First-principles data

Mg₄Sn₃SiP₈ [P3m1, no. 156]
functional: HSE06
theoretical direct band gap: 0.179 eV

t-Se
functional: HSE06@PBE
theoretical direct band gap: 1.711 eV
experimental value: smallest direct gap = 1.95 eV (at an unstated temperature)